DFT results

V₂O₅ (vanadium pentoxide) (I4/m) by r2SCAN+D4 => volume per atom 13.9 A^3/atom; vs lab value: V2O5 (Pmmn): volume 12.80 Å³/atom (292 K, diffraction)
FeAl₃ (iron trialuminide) (P4₂/mnm), (110) slab, spin-unpolarized by r²SCAN => E_surf 1.98 J/m2
BiLa₃O₂S₄ (P2₁/m) by r2SCAN+rVV10 => formation energy -2.44 eV atom⁻¹
As₈K₂Mg₇Sn₂ (P4̄m2) by r2SCAN+rVV10 => density 3.66 g/cc, cohesive energy (E_coh) 3.03 eV atom⁻¹